We ran r²SCAN on NaRa₂IO₆ [Fm-3m] and found that its computed Eg (direct) is 3.03 eV.
We ran HSE on Tl2OsO2Cl4 [I4/mmm] and found that its computed Eg (direct) is 2.72 eV.
We ran HSE on Cs2PdBr6 [I4/mmm] and found that its computed Eg (direct) is 1.38 eV.
We ran r2SCAN+D4 on LiAlAsCl₇ [P6₃mc] and found that its computed Eg (direct) is 4.11 eV.
When Ca₂SbTeI₅ [C2/m] is calculated with HSE, the computed Eg (direct) is 2.06 eV.
We ran HSE on RbAc₂AsS₂ [P-3m1] and found that its computed Eg (direct) is 2.10 eV.
When AgScSe₂ [C2] is calculated with HSE, the computed Eg (direct) is 1.65 eV.
When CsMgVO4 [F-43m] is calculated with HSE, the computed Eg (direct) is 5.51 eV.
We ran HSE on MgTiIrGa [F-43m] and found that its computed Eg (direct) is 1.72 eV.
We ran r2SCAN+D4 on Se2O4 [P-1] and found that its computed Eg (direct) is 2.46 eV.
Measurements on NaSn0.5Fe0.5S2 (alloy, trigonal, R-3m) find a band gap of 1.5 eV (powder). When Na2FeSnS4 [I-4] is calculated with HSE, the computed Eg (direct) is 2.58 eV.
Measurements on LiAsSe2 (Cc) find a band gap of 1.11 eV (powder). When beta-LiAsSe₂ is calculated with HSE, the computed Eg (direct) is 1.26 eV.
When LaBiTe₃ [R-3m] is calculated with HSE, the computed Eg (direct) is 1.23 eV.
We ran HSE on Li₄Ba₃Sb₄ [Immm] and found that its computed Eg (direct) is 0.31 eV.
We ran r2SCAN+U on olivine FePO₄ and found that its computed Eg (direct) is 2.77 eV.
We ran HSE on LiLu3O5 [Cmcm] and found that its computed Eg (direct) is 4.91 eV, its ρ is 9.18 g cm⁻³ and its formation energy with respect to competing phases is 126 meV per atom.